Compound, Symmetry, System, measured, Functional, Remark, Result
rhombohedral CoOsF6, #148, "(11-20) slab, film thickness 7.8 Å", -, r2SCAN+rVV10, -, total magnetic moment per atom 0.79 μB/atom
LaB4C4, P-6m2, -, -, optPBE-vdW, -, calculated band gap 0.00 eV
ZrGe2O6, -, "thin (10-11)-oriented layer, thickness: approx. 12 Å, indexing: ordered cell", -, HSE06, -, calculated band gap 4.96 eV
monoclinic In6AlP4As3, #8, "neutral aluminum on the arsenic site (Al(As)) (site 1 of 3), 42-site supercell", -, r²SCAN, "doubtful: the moment doesn't fit the electron count, so bands are partly filled on this k-mesh", calculated electronic gap between occupied and empty levels 0.000 eV
trigonal CoTeS, #156, "nanosheet, 4 ML", -, LDA, -, calculated band gap 0.00 eV
Hg2Zn3Se4Te, R3m, -, -, MACE-MPA-0+D3(BJ) (machine-learned potential), -, volume per atom 26.5 Å3/atom
monoclinic ordered Cd0.6Zn0.4S, #8, "gallium atom occupying a cadmium lattice site (Ga(Cd)) (site 2 of 3), site fraction 1/9", -, r²SCAN, -, lattice parameter a 6.901 Å; unit-cell edge length b 3.989 Å; c-axis length 16.77 Å; mean dopant-site bond length (CN = 4) 2.338 Å; volume change per atom -0.482 %
tetragonal InAl4PSb4, #82, "(100) slab, film thickness 19.2 Å", -, HSE12, -, VBM depth below vacuum 5.48 eV
monoclinic Cs2TeO2F4, #12, "(010) slab, film thickness 12.5 Å", -, r²SCAN, -, VBM depth below vacuum 6.33 eV
rhombohedral CsCrTe2, #160, "neutral tellurium on the chromium site (Te(Cr)), 28-site supercell", -, r²SCAN, -, average outward breathing displacement of the defect's nearest neighbours 0.213 Å; greatest distance moved by any host atom 0.256 Å
monoclinic NiAuSn6, #12, "(110) slab, film thickness 9.9 Å", -, PBEsol, -, N(E) within ~0.2 eV of E_F 0.516 states/eV per atom
tetragonal MgTi4Rh5, #123, -, -, r2SCAN+SOC, -, N(E) within ~0.2 eV of E_F 0.913 states/eV per atom
monoclinic Ba6O5F, #12, "(010) slab, film thickness 17.4 Å", -, optB88-vdW, -, N(E) within ~0.2 eV of E_F 0.237 states/eV per atom
rhombohedral HgSiO3, #167, -, -, r²SCAN, -, threshold energy for strong absorption (10 per micrometer) 3.535 eV; reflectance (589 nm) 14.72 %; refractive index n (λ = 589 nm) 2.245; k at 589 nm 0.004; refractive index n (λ = 193 nm) 2.224; k at 193 nm 0.571
tetragonal Sc2AgAl2, #127, "neutral silver on the scandium site (Ag(Sc)), relative to the pure elements, supercell of 30 atoms", -, PBEsol, -, formation enthalpy 1.15 eV
thortveitite-type manganese pyroarsenate, -, -, "volume 12.57 Å³/atom (295 K, diffraction)", MACE-MPA-0 (machine-learned potential), not the ground state, volume per atom 13.3 Å3/atom
YbAgBi, P63mc, "In substituting for Bi, 1 in 12", -, r²SCAN, "doubtful: the average over energy may be far from the value at the Fermi level itself, and can even change the other way", N(E) within ~0.4 eV of E_F 4.996 states/eV per atom
trigonal SrLaZn2Si2, #164, "(11-20) slab, film thickness 10.5 Å", -, HISS, doubtful: it includes the strain energy of another functional's geometry, surface energy 1.26 J/m²
Ca2IrAuIn4, Pm, -, -, PBEsol, -, volume per atom 22.5 Å3/atom
monoclinic Bi4Sb2Se4Te5, #8, -, -, SevenNet-0+D3(BJ) (machine-learned potential), -, Hill shear modulus 12.33 GPa; Young's modulus E in the Hill approximation 33.41 GPa; ν (Hill average) 0.355
monoclinic In2B2PAs3, #8, "(010) slab, film thickness 5.6 Å", -, HSE06, doubtful: it includes the strain energy of another functional's geometry, surface energy 0.30 J/m²
PtPd3Te4Se4, Cm, -, -, rev-vdW-DF2, -, volume per atom 22.4 Å3/atom
WMoSi2, P4mm, -, -, PBEsol, -, incompressibility 245 GPa
orthorhombic AgCu4Al3, #51, -, -, WC, -, N(E) within ~0.4 eV of E_F 0.233 states/eV per atom
rock-salt ScSe, Fm-3m, -, -, TM, -, N(E) within ~0.4 eV of E_F 0.627 states/eV per atom
hexagonal Rh2Al5, #194, -, -, SevenNet-l3i5 (machine-learned potential), -, E_f -0.75 eV atom⁻¹
monoclinic Sn2Ge3STe4, #8, -, -, r²SCAN, -, threshold energy for strong absorption (10 per micrometer) 1.134 eV; reflectance (589 nm) 57.75 %; refractive index n (λ = 589 nm) 4.677; k at 589 nm 3.472; refractive index n (λ = 193 nm) 1.207; k at 193 nm 1.866
monoclinic LiVTiSe4, #8, "(010) slab, film thickness 5.2 Å", -, LDA, -, total magnetic moment per atom 0.11 μB/atom
tetragonal Y8Sn5Bi, #82, -, -, HISS, -, N(E) within ~0.4 eV of E_F 0.603 states/eV per atom
trigonal Pd3AgCu2, #164, "(10-10) slab, film thickness 9.4 Å", -, LDA, -, vacuum work function 5.07 eV
monoclinic BaRu2O8, #12, -, -, MACE-MPA-0 (machine-learned potential), -, E_f -1.35 eV atom⁻¹
K2CuAgHf2S6, Amm2, -, -, PET-OMat-S (machine-learned potential), -, volume per atom 22.5 Å3/atom